DFT results

According to GAM, InGaS3 [P61, No. 169] (1.5 GPa) has a calculated band gap E_g of 2.6 eV. In experiments on InGaS3 (P61) at ambient pressure, the band gap is 2.73 eV (imaging spectroscopic ellipsometry).

At the TM level, RaCd2P2 [P-3m1] shows an E_f of -0.5 eV atom⁻¹.